| Crystal | Symmetry | Method | Result | experiment |
|---|---|---|---|---|
| Li6Fe5O12 | C2 | HSE06 | calculated least direct gap 1.54 eV | - |
| ordered In0.5Ga0.5N | I-42d | HSE06 | calculated least direct gap 1.50 eV; calculated band gap with spin-orbit coupling 1.51 eV | In0.5Ga0.5N (alloy, wurtzite, P63mc): band gap = 1.75 eV (film, 295 K, optical absorption) |